Simulation summary

Calculations on Si₂O(SO₄)₃ in Ia-3 with r²SCAN yield a cell volume per atom of 16.3 Å³/atom.

Calculations on Ba₂SrMoO₆ in I4/m with r²SCAN yield a cell volume per atom of 15.7 Å³/atom.

With r²SCAN, we obtain for Gd₃IrAuIn in P3m1 a cell volume per atom of 23.5 Å³/atom.

Calculations on FeCoSi in Pnma with r²SCAN yield a cell volume per atom of 11.1 Å³/atom.

With r²SCAN+U, we obtain for CaMoO3 in P21/c a cell volume per atom of 12.0 Å³/atom. In experiments on CaMoO3 (Pnma), the volume is 11.84 Å³/atom (diffraction).

Calculations on CaTa₂O₆ in P2/c with r²SCAN yield a cell volume per atom of 13.0 Å³/atom. When CaTa2O6 (Pnma) is measured, the volume is 12.41 Å³/atom (diffraction).

With HSE, we obtain for LiMg2AlTe4 in Pc a cell volume per atom of 31.8 Å³/atom.

With r²SCAN, we obtain for Mn2NiIr in Pmmm a cell volume per atom of 12.8 Å³/atom.

With r²SCAN, we obtain for Na₂TiTeO₆ in R-3 a cell volume per atom of 12.4 Å³/atom.

Calculations on Cs₂Be₃TeSe₃ in Cc with HSEsol yield a cell volume per atom of 25.4 Å³/atom.

With r²SCAN+rVV10, we obtain for ZrBr in P-6m2 a cell volume per atom of 24.6 Å³/atom. In the lab, ZrBr (R-3m) shows a volume of 24.86 Å³/atom (diffraction).

With r²SCAN, we obtain for LiZn₂InSe₄ in P-42m a cell volume per atom of 24.2 Å³/atom.